When the (110) surface plane of WRu2Zn intermetallic (P4/mmm) (8.6 Å thick layer) is calculated with HSE06, the theoretical band gap is 0.00 eV.
We ran BEEF-vdW on an Y dopant on a Ta site (Y_Ta) in L12 TaRh3 (site fraction 1/8) and found that its density of states within about 0.4 eV of the Fermi level is 0.666 states/eV per atom.
We ran r2SCAN on CaScCuSe3 (Cmcm) and found that its lattice constant a is 3.897 Å, its lattice constant b is 13.05 Å and its lattice constant c is 10.18 Å.
When ScHfAg4 (P4/mmm) is calculated with MS1 (remark: doubtful: it includes the strain energy of another functional's geometry), the formation energy is -0.26 eV/atom.
When a Si dopant on a Sb site (Si_Sb) (site 3 of 4) in GaAl4AsSb4 (R3m) (site fraction 1/28) is calculated with OFR2, the theoretical gap between filled and empty levels is 0.000 eV.
When RbK2NbO4 (rubidium potassium niobium oxide) (I-42m) is calculated with PBEsol (remark: without LO-TO splitting), the highest zone-center phonon is 800 cm-1.
When Ba2RuInO6 (barium ruthenium indium oxide) (Fm-3m) is calculated with WC (remark: not the ground state), the theoretical widest gap near the Fermi level is 0.292 eV and the theoretical gap between filled and empty levels is 0.292 eV.
When a Cd dopant on a Li site (Cd_Li) (3-fold site) in lithium oxide (Pnma) (site fraction 1/32) is calculated with PBEsol, the net spin moment of the cell is 1 μB and the largest spin moment on one atom is 0.160 μB.
We ran HSE06 on As substituting for Se (site 3 of 4) in MgZn2SSe2 (Cm) (1 in 8) (remark: doubtful) and found that its theoretical widest gap near the Fermi level is 2.253 eV, its net spin moment of the cell is 0.000 μB and its largest spin moment on one atom is 0.000 μB.
When Cl substituting for B in Y2Ru2BSi2 (C2/m) (1 in 4) is calculated with PBEsol, the substitution energy is 0.75 eV.
When Al2SnSe (aluminum tin selenide) (I-42d) is calculated with PBEsol, the electron effective mass is 0.08 m_e.
When the (010) surface plane of SrSbO2Cl (P2_1/m) (4.2 Å thick layer) is calculated with SCAN+rVV10, the ionization potential is 6.21 eV.
We ran PBEsol+DMFT on a (001)-cut slab of iron(II) fluoride (approximately 10 Å thick, with H on the outermost F sites) and found that its largest lasting moment of a d shell in the paramagnet is 3.912 μB and its largest instantaneous moment of a d shell is 3.928 μB.
When Nb6IrSn intermetallic (Pm-3) is calculated with LDA, the density of states within about 0.4 eV of the Fermi level is 1.061 states/eV per atom.
We ran OFR2 on TlPdF3 (thallium palladium fluoride) (Pm-3m) and found that its density of states within about 0.4 eV of the Fermi level is 0.275 states/eV per atom.
We ran PBEsol on a Zn dopant on an In site (Zn_In) (next to 4 As) in In5As3S3 (Pm) (site fraction 1/15) and found that its substitution energy is 0.49 eV.
We ran HSE06 on the (110) surface plane of Fe2Co3Pt5 intermetallic (P4/mmm) (5.7 Å thick layer) (remark: doubtful: the cells may be in different spin or electronic states, so their differences needn't come from the stated change) and found that its magnetic moment is 1.57 μB/atom.
When Zr3Co2PtAl3 (P-62m) is calculated with HSE06, the theoretical band gap is 0.00 eV.
We ran r2SCAN on a neutral Li interstitial in GdSF (P4/nmm) (24-atom cell) (remark: doubtful) and found that its net spin moment of the cell is 55.81 μB and its largest spin moment on one atom is 6.944 μB.
We ran LDA on Au substituting for Ag in AgGa2Se4 (P-42m) (1 in 4) and found that its density of states within about 0.4 eV of the Fermi level is 0.426 states/eV per atom.
When a neutral In monovacancy (V_In) in Ti2InGa intermetallic (P4/mmm) (32 atoms per supercell) is calculated with r2SCAN, the mean outward shift of the defect site's first shell of neighbours is -0.035 Å and the largest shift of a host atom is 0.118 Å.
When a neutral Ti-on-V antisite in VTiTaO6 (P42nm) (36-atom cell, from the pure elements) is calculated with PBEsol, the formation energy is -2.03 eV.
When a neutral Ge interstitial in La2Al2Ge (Cmcm) (30-atom cell, from the pure elements) is calculated with PBEsol, the formation energy is 1.24 eV.
We ran r2SCAN on SrFe2O6 (strontium iron oxide) (P-31m) (remark: not the ground state; doubtful) and found that its electron effective mass is 2.19 m_e.
When a P dopant on an O site (P_O) in La3SnO2 (lanthanum tin oxide) (I4/mmm) (site fraction 1/10) is calculated with r2SCAN, the substitution energy is 4.56 eV.
When a neutral N interstitial in La3ScSn12 (P4/mmm) (32-atom cell) is calculated with r2SCAN (remark: doubtful), the density of states within about 0.4 eV of the Fermi level is 0.499 states/eV per atom.
We ran r2SCAN on RuAl2 intermetallic (I4/mmm) (remark: doubtful: two programs disagree under PBEsol) and found that its extinction coefficient at 589 nm is 0.977.
When the (100) surface plane of TaVGe (tantalum vanadium germanide) (P4/nmm) (7.1 Å thick layer) is calculated with r2SCAN, the work function is 4.31 eV.
When Hg4BiS2Cl5 (P2_1) is calculated with r2SCAN, the lattice constant a is 8.134 Å, the lattice constant b is 10.49 Å, the lattice constant c is 8.898 Å and the β of the conventional cell is 112.4 °. Experiment gives it a = 8.015, b = 10.457, c = 8.753 Å (powder X-ray diffraction, on the paper's own axes).
When a neutral Zn-on-S antisite (next to 1 Mg and 3 Zn) in MgCdZn6S8 (P-42m) (32-atom cell, from the pure elements) is calculated with r2SCAN, the formation energy is 5.30 eV.
We ran LDA on Ca2Pt2SiGe (P2_1) and found that its theoretical band gap is 0.00 eV.
When CsLu2Br7 (cesium lutetium bromide) (Cmmm) is calculated with PET-OMat-S (machine-learned potential), the shear modulus (Hill average) is 13.88 GPa, the Young's modulus (Hill average) is 35.60 GPa, the highest zone-centre vibration of the computed cell is 174.8 cm⁻¹, the Poisson's ratio (Hill average) is 0.283, the longitudinal speed of sound in a polycrystal is 3.063 km/s and the transverse speed of sound in a polycrystal is 1.686 km/s.